Calculated properties

GeScSbS4 [I-4m2]
functional: DFT (LDA)
volume: 20.8 Å³ per atom

tetragonal O3SnSr [I4/mcm, tetragonal]
functional: DFT (LDA)
volume: 13.1 Å³ per atom
lab value: O3SnSr (Pnma): volume 13.07 Å³/atom (diffraction)

CrO3Zr [Pnma, orthorhombic]
functional: PET-OMat-S (machine-learned potential)
remark: not the ground state
volume: 12.4 Å³ per atom

Al4AsGaP4 [R3m, rhombohedral], under an applied pressure of 6 GPa
functional: DFT-PBEsol
volume: 19.6 Å³ per atom

NaPd10Y [P6/mmm, hexagonal], under uniaxial strain of +0.8% in the [0001] direction
functional: DFT-PBEsol
volume: 17.3 Å³ per atom

AuKS [Cmcm, orthorhombic], under uniaxial strain of -0.8% in the [001] direction
functional: SevenNet-0 (machine-learned potential)
remark: doubtful: it relaxed to a cell whose proportions differ from the given one's by over 8%
volume: 30.0 Å³ per atom
lab value: unstrained AuKS (Cmcm): volume 26.89 Å³/atom (diffraction)

YPd2B2C [I4/mmm]
functional: PET-OMat-S (machine-learned potential)
volume: 12.8 Å³ per atom

CdHg2MgSTe3 [Pmm2, orthorhombic]
functional: DFT-PBE
volume: 33.0 Å³ per atom

Al3B5N8 [P3m1, trigonal]
functional: PBE+D3(BJ)
volume: 10.1 Å³ per atom

La5Pb3Cl [P63/mcm]
functional: PET-OMat-S (machine-learned potential)
volume: 31.9 Å³ per atom

Nb2CuAl [Pmmm]
functional: DFT-PBEsol
volume: 15.5 Å³ per atom

Ge5Si [I-4m2, tetragonal], under an applied pressure of 4.5 GPa
functional: GFN1-xTB (tight binding)
volume: 22.7 Å³ per atom